We ran PET-OMat-S (machine-learned potential) on Al$_{2}$ZnPd$_{5}$ (Cmmm, #65) and found that its K$_{0}$ is 153 GPa.

We ran r²SCAN+D3(BJ) on Ta8SeS3 (I4mm) (at 12 GPa) and found that its lattice parameter a is 4.621 Å, its lattice constant c is 17.87 Å, its density is 14.13 g/cm^3, its mean nearest-neighbour distance is 2.560 Å, its minimum first-shell coordination distance d$_{min}$ of Se is 2.576 Å and its distance from selenium to the furthest atom in its first coordination sphere is 3.271 Å.

When WCrO$_{3}$ (R-3c, #167) is calculated with PBEsol+SOC, the magnetization M is 0.85 μB per atom.

We ran PBEsol+DMFT on Ni$_{2}$Co$_{2}$Fe (R3m, #160) (-0.75% isotropic strain within the (0001) plane) and found that its largest lasting magnetic moment of any d shell in the paramagnetic regime is 1.440 Bohr magnetons, its largest instantaneous d-shell magnetic moment is 2.231 Bohr magnetons and its effective mass enhancement is 2.341.

When Rh$_{7}$Au (Fm-3m, #225) (uniaxially strained by +2.4% along [110], zero transverse strain) is calculated with SevenNet-0 (machine-learned potential), the strain energy per atom is 8.266 meV atom⁻¹ and the uniaxial tensile stress (negative in compression) is 7.124 GPa.

We ran r²SCAN on Ru$_{2}$LuBP (Cmcm, #63) and found that its formation energy from the elements is -0.78 eV per atom.

We ran r²SCAN+D3(BJ) on XeC$_{2}$O$_{4}$F$_{2}$ (C2/m, #12) (at a pressure of 1 GPa) and found that its CBM effective mass is 1.99 m₀.

We ran rVV10 on AlInIr$_{4}$Mn$_{2}$ (P4/mmm, #123) and found that its polycrystalline longitudinal elastic wave velocity v$_{l}$ is 4.621 km/s, its polycrystalline transverse sound velocity is 2.280 km/s and its Debye temperature Θ$_{D}$ from the average sound velocity is 308.6 K.

We ran PBEsol+SOC on USSe (Pnma, #62) and found that its magnetization M is 0.52 μB per atom. Measurements on it find a saturation moment per atom of 0.5 μB (magnetisation).

We ran r²SCAN+D3(BJ) on C$_{6}$H$_{16}$ClN (P31c, #159) and found that its lattice parameter a is 8.161 Å, its density is 1.146 g/cm^3, its mean nearest-neighbour distance is 1.126 Å, its minimum first-shell coordination distance d$_{min}$ of Cl is 2.032 Å and its distance from chlorine to the furthest atom in its first coordination sphere is 2.032 Å. In experiments on it, a = 8.254, c = 6.996 Å (120 K, diffraction).

We ran Hartree-Fock on CrLi$_{2}$Br$_{4}$ (C2/m, #12) (+1.6% isotropic strain within the (010) plane) and found that its magnetization M is 0.00 μB per atom.

We ran PET-MAD-S 1.6 (machine-learned potential) on ScHfN (P-6m2) (at 2.5 GPa) and found that its mean atomic volume is 15.0 Å^3/atom.

We ran rVV10 on C$_{14}$H$_{8}$O$_{2}$ (P2$_{1}$/c, #14) (at a pressure of 0.5 GPa) and found that its mean atomic volume is 9.2 Å^3/atom. Experimentally, C14H8O2 (P21/c) at ambient pressure has a volume of 9.96 Å³/atom (diffraction).

When CoMg$_{4}$STe$_{4}$ (I-4, #82) is calculated with HSE06, the maximum local spin moment is 2.535 Bohr magnetons.

When BiSe$_{2}$ (P-1, #2) (at a pressure of 3 GPa) is calculated with HSE12+SOC, the calculated bandgap energy is 0.37 eV.

We ran HSE06 on CuK$_{5}$Sb$_{2}$ (R-3m, #166) and found that its calculated smallest direct gap is 1.508 eV and its reciprocal of the direction-averaged inverse hole effective mass is 1.003 m₀.